Compound	Symmetry	Case	Method	Mean atomic volume [Å^3/atom]	observed
RuPdP	F-43m	-	SevenNet-l3i5 (machine-learned potential)	14.8	-
LuCo4Au	F-43m	-	r2SCAN	13.8	-
Ba2TaO4	I4/mmm	at 2 GPa	BLYP	16.6	-
PbSi7	P3m1	-	LDA	21.8	-
ordered Mg0.25Hg0.75O	Cmmm	-	PET-OMat-S (machine-learned potential)	14.0	-
Y2Sc2AlN5	R3m	-	BEEF-vdW	12.2	-
TiCoCuSn	F-43m	-	LDA	13.5	-
pyrite-type palladium diselenide	-	-	HSE06	19.9	PdSe2 (Pbca): volume = 21.20 Å³/atom (diffraction)